When hexagonal BaKSb (space group P-62m, no. 189) is calculated with r2SCAN meta-GGA, the Debye temperature (elastic) is 176.4 K. When monoclinic O6SnSr2Zr (space group C2/m, no. 12) is calculated with DFT (PBEsol), the Debye temperature (elastic) is 507.6 K. When hexagonal CsSbSn (space group P63mc, no. 186) is calculated with optPBE-vdW, the Debye temperature (elastic) is 149.1 K. When orthorhombic Al3AsInSb3 (space group Pmm2, no. 25) (in the InAl3PSb3 lattice) is calculated with r2SCAN meta-GGA, the Debye temperature (elastic) is 283.5 K. When 4H-silicon carbide is calculated with r2SCAN meta-GGA, the Debye temperature (elastic) is 1194 K. In the lab, SiC (P63mc) shows a Debye temperature of 1300 K (4H, 300 K). We ran AM05 on rock-salt strontium oxide and found that its Debye temperature (elastic) is 433.4 K. In experiments on it, the Debye temperature is 438.5 K (rock salt, 296 K, from elastic constants, Hill average of single-crystal elastic constants, ultrasonic pulse). When CaSnCd2O4 (space group Aem2) is calculated with MACE-MPA-0+D3(BJ) (machine-learned potential), the Debye temperature (elastic) is 302.5 K. When monoclinic Ni3RhRu4 (space group P2/m, no. 10) is calculated with DFT (PBEsol), the Debye temperature (elastic) is 519.2 K. We ran r2SCAN meta-GGA on tetragonal AgK5O2Po (space group P4/mmm, no. 123) and found that its Debye temperature (elastic) is 193.5 K. We ran r2SCAN meta-GGA on orthorhombic AlHf3P (space group Cmcm, no. 63) and found that its Debye temperature (elastic) is 299.1 K. When cubic AgZn5 (space group F-43m, no. 216) is calculated with PET-OMAD-S (machine-learned potential), the Debye temperature (elastic) is 290.9 K. When monoclinic MgSiN2 (magnesium silicon nitride) (space group Cm, no. 8) is calculated with DFT (PBEsol), the Debye temperature (elastic) is 830.4 K. When MgSiN2 (Pna21) is measured, the Debye temperature is 900 K (polycrystal, from elastic constants).